formula  space group  system  experiment  theory  volume [Å³/atom]
aluminium nitride  Fm$\bar{3}$m, no. 225  (111) in-plane biaxial strain of -1.5%  unstrained AlN (P63mc): volume 10.43 Å³/atom (diffraction)  N12  7.8
KZrO3  C2/m  -  -  r2SCAN-L  14.5
dilithium oxide  P4$_2$/mnm, no. 136  -  Li2O (Fm-3m): volume 8.23 Å³/atom (diffraction)  ωB97X  9.5
NbSnS$_4$  C2/m, no. 12  -  -  rVV10  22.4